Calculated properties

With GGA-PBEsol, we obtain for La₄Se₃S (Pm3̄m) (remark: without LO-TO splitting) a highest zone-center phonon frequency of 217 cm⁻¹.
Calculations on SnTiO₃ (P2₁/m) with GGA-PBEsol yield a long-wavelength refractive index (mean over directions) of 2.485.
Calculations on Ni₆Cu₂C (Fm3̄m) with HSE yield a formation energy of 0.11 eV per atom.
Calculations on La₃Ni₂Au (P4/mmm) (lattice fixed to that of Y₃Ni₂Au) with HISS yield a density of states within about 0.2 eV of the Fermi level of 0.617 states/eV per atom.
Calculations on ZrTiC (Pmmn) with HSE yield a calculated band gap of 0.00 eV.
Calculations on Ca₂Pt₃Si (R3̄m) with DFT-LDA yield a density of states within about 0.2 eV of the Fermi level of 0.468 states/eV per atom.
Calculations on FrLi₃S₂ (P3̄m1) with r2SCAN+SOC yield a mean electron effective mass of 0.41 electron masses.
Calculations on Ti₂TaMo₃ (P3m1) with r²SCAN yield a resistivity at 300 K of 23.7 μΩ cm.
With r²SCAN, we obtain for HfMo (Fd3̄m) a volume of 18.1 Å³ per atom.
Calculations on Ca₂HfVSb₄ (P2/m) (lattice fixed to that of Ca₂HfZrSb₄) with r²SCAN yield a mean distance to the nearest neighbour of 2.954 Å and a mean distance from the V site to its 6 nearest neighbours of 2.859 Å.
With DD-r2SCANH, we obtain for Ga4Se3S (P63mc) (+1.2% biaxial strain in the (0001) plane) a calculated band gap of 2.04 eV.
With N12, we obtain for YCu2Ga2 (I4/mmm) a volume of 16.6 Å³ per atom.
With HISS, we obtain for TaW3 (P4/mmm) a density of states within about 0.2 eV of the Fermi level of 0.267 states/eV per atom and a mean Fermi velocity of 8.500 10⁵ m/s.
Calculations on Mg2Zn3O5 (I-4m2) with GGA-PBEsol (remark: without LO-TO splitting) yield a highest zone-center phonon frequency of 610 cm⁻¹.
Experiment gives unstrained ZnS (8-layer polytype, P63mc) a volume of 19.71 Å³/atom (diffraction). Calculations on 8H-ZnS (-1.2% isotropic strain within the (101̄0) plane) with HSE yield a volume of 19.7 Å³ per atom.
Calculations on PtPbPO₆ (P312) with optB88-vdW yield a formation energy of -1.39 eV per atom.
Calculations on Ba₂LaSbO₆ (C2/m) with GGA-PBEsol yield a volume of 15.9 Å³ per atom.
Calculations on ScBiS₃ (P2₁/m) with r²SCAN yield a mean electron effective mass of 0.70 electron masses.
With HLE17, we obtain for Sr₂SeF₂ (I4/mmm) (lattice fixed to that of Ba₂SeF₂) a calculated band gap of 2.88 eV.
With r2SCAN+rVV10, we obtain for LiMn₃S₄F₂ (P3̄m1) (uniaxial strain ∥ [112̄0]: +1%) a lattice constant a of 3.393 Å, a lattice constant c of 15.80 Å, a density of 3.538 g/cm³, a mean distance to the nearest neighbour of 2.308 Å, a shortest distance from S to its first shell of neighbours of 2.344 Å and a longest distance from S to its first shell of neighbours of 2.582 Å.
With HSE06+D3(BJ), we obtain for SbN9 (R-3) (at 6 GPa) a calculated smallest direct gap of 3.093 eV.
Calculations on Na₂ThBrCl₅ (Cm) with HSE06+D3(BJ) yield a bulk modulus of 14 GPa.
Calculations on RbNbTe₂ (P6̄m2) with r²SCAN (remark: without LO-TO splitting) yield a highest zone-center phonon frequency of 251 cm⁻¹.
Calculations on TaV₃CN (Imm2) with HSE (remark: doubtful: it includes the strain energy of another functional's geometry) yield a formation energy of -0.70 eV per atom.
With r²SCAN, we obtain for ZrVO4 (Pc) (remark: without LO-TO splitting) a highest zone-center phonon frequency of 750 cm⁻¹.
Calculations on GeTe₂ (P2₁/c) (at 1.5 GPa) with r2SCAN+D3(BJ) yield a volume of 30.7 Å³ per atom.
With HISS+SOC, we obtain for Cd₂PbSe₂S₂ (Fmm2) a calculated band gap of 1.58 eV.
In experiments on AlB2 (P6/mmm), the highest zone-centre phonon is 980 cm⁻¹ (hexagonal AlB2-type, Raman scattering). Calculations on AlB₂ (P6/mmm) with HSE (remark: without LO-TO splitting) yield a highest zone-center phonon frequency of 1014 cm⁻¹.
Calculations on CrCo₂In (I4/mmm) with r²SCAN yield a volume of 13.1 Å³ per atom.
Calculations on Rb3AgTe (P63/m) (on the lattice of Cs3AgTe) with optB88-vdW (remark: doubtful) yield a density of states within about 0.2 eV of the Fermi level of 0.416 states/eV per atom.
With HLE16, we obtain for Sr₂F₂ClBr (P4mm) (remark: doubtful) a hole mass (harmonic mean over directions) of 2.980 m_e.
Calculations on WPt₃ (I4/mmm) with rMS-RPBEl yield a calculated band gap of 0.00 eV.